{"formula": "cubic As1 Pd1 Ru1", "sg": "F-43m", "xc": "optB88-vdW", "formation enthalpy [eV per atom]": -0.05}
{"formula": "TaTiRu4Rh2", "sg": "P4/mmm", "xc": "LAK", "remark": "doubtful: it includes the strain energy of another functional's geometry", "formation enthalpy [eV per atom]": -0.32}
{"formula": "rhombohedral Al3 As4 Ga2 P1", "sg": "R3m", "xc": "DFT-r2SCAN", "formation enthalpy [eV per atom]": -0.58}
{"formula": "monoclinic In2 P5 Sc3", "sg": "C2/m", "xc": "DFT-HSE06", "remark": "doubtful: it includes the strain energy of another functional's geometry", "formation enthalpy [eV per atom]": -0.94}
{"formula": "orthorhombic Ce1 Ga6 Ir2 La1", "sg": "Amm2", "xc": "MACE-MPA-0 (machine-learned potential)", "formation enthalpy [eV per atom]": -0.65}
{"formula": "triclinic Ga1 O1 P1 Se2 Te1", "sg": "P1", "xc": "DFT-r2SCAN", "formation enthalpy [eV per atom]": -0.67}
{"formula": "hexagonal Hf1 Nb2", "sg": "P-62m", "xc": "DFT-r2SCAN", "formation enthalpy [eV per atom]": 0.27}
{"formula": "hexagonal B1 Na1 Pd3", "sg": "P6/mmm", "xc": "r²SCAN+SOC", "formation enthalpy [eV per atom]": -0.34}
{"formula": "triclinic Br1 Cs1 I3 O1 Ta1", "sg": "P1", "xc": "HSE06+D3(BJ)", "formation enthalpy [eV per atom]": -1.66}
{"formula": "trigonal Pt2 Se7 Te1 Zr2", "sg": "P3m1", "xc": "DFT (LDA)", "remark": "doubtful: it includes the strain energy of another functional's geometry", "formation enthalpy [eV per atom]": -0.85}
{"formula": "tetragonal Bi2 O2 Se1", "sg": "I4/mmm", "xc": "DFT-HSE06", "remark": "doubtful: it includes the strain energy of another functional's geometry", "formation enthalpy [eV per atom]": -0.94, "experimental value": "formation enthalpy -438 kJ/mol, or -0.907 eV per atom (give or take 0.035, at 298 K, from decomposition pressures)"}
{"formula": "monoclinic Mg5 S4 Se1", "sg": "C2/m", "xc": "r²SCAN+rVV10", "remark": "doubtful: it includes the strain energy of another functional's geometry", "formation enthalpy [eV per atom]": -1.68}